{"compound": "scheelite-type MoPbO4", "method": "PET-OMAD-S (machine-learned potential)", "bulk modulus B [GPa]": 70, "lab value": "bulk modulus = 67 GPa (scheelite, high-pressure powder x-ray diffraction)"}
{"compound": "cubic BAs", "system": "+2.4% biaxial strain in the (001) plane", "method": "GFN1-xTB (tight binding)", "orientationally averaged effective hole mass (harmonic average) [m₀]": 0.193, "E(ε) − E(0) [meV/atom]": 14.41, "avg. in-plane stress (+ = tension) [GPa]": 7.078}
{"compound": "AlSb", "space_group": "F-43m", "system": "+3% biaxial strain in the (110) plane", "method": "PET-MAD-S 1.6 (machine-learned potential)", "E(ε) − E(0) [meV/atom]": 16.67, "avg. in-plane stress (+ = tension) [GPa]": 2.991}
{"compound": "cubic PtCu2Ni", "space_group": "F-43m", "method": "EAM (force field)", "volume per atom [Å³/atom]": 11.8}
{"compound": "tetragonal In2AgLiTe4", "space_group": "I-4", "method": "DFT-LDA", "aggregate shear-wave velocity VS [km s⁻¹]": 1.533, "θD from the mean sound velocity [K]": 162.7}
{"compound": "hcp Zn", "space_group": "P63/mmc", "system": "at 12 GPa", "method": "r2SCAN meta-GGA", "min. optical phonon freq. at Γ (imag. as negative) [cm^-1]": 93.12}
{"compound": "TiVB2", "space_group": "P4/mmm", "method": "DFT (PBEsol)", "mass per unit volume [g/cc]": 4.830, "average nearest-neighbor distance [angstrom]": 2.177, "cell length a [angstrom]": 3.084, "c lattice constant [angstrom]": 4.353, "mean distance d_avg of the 6 nearest atoms from the B site [angstrom]": 2.179}
{"compound": "trigonal AlCuNi", "space_group": "P3m1", "method": "DFT (PBEsol)", "mean ρ0 × λ over crystal directions [10⁻¹⁶ Ω m²]": 8.728, "ρ0λ within the basal plane [10⁻¹⁶ Ω m²]": 9.081, "ρλ along the c-axis [10⁻¹⁶ Ω m²]": 8.099, "VRH Poisson's ratio": 0.328, "speed of sound (longitudinal, polycrystalline) [km s⁻¹]": 5.802, "aggregate shear-wave velocity VS [km s⁻¹]": 2.933}
{"compound": "zincblende ZnTe", "method": "DFT (PBEsol)", "volume per atom [Å³/atom]": 27.9, "lab value": "volume = 28.08 Å³/atom (diffraction)"}
{"compound": "rocksalt CdTe", "method": "DFT (PBEsol)", "remark": "without LO-TO splitting", "ω_max(Γ) [cm^-1]": 86, "lab value": "CdTe (F-43m): highest zone-centre phonon = 141 cm⁻¹ (Raman scattering)"}
{"compound": "LaIr3B2", "space_group": "P6/mmm", "method": "DFT (PBE)", "volume per atom [Å³/atom]": 14.0, "lab value": "volume = 13.82 Å³/atom (diffraction)"}
{"compound": "CsCl-type CdCa", "method": "r2SCAN meta-GGA", "electron-phonon coupling parameter": 0.354, "electronic MFP λe (T = 300 K) [nm]": 10.02}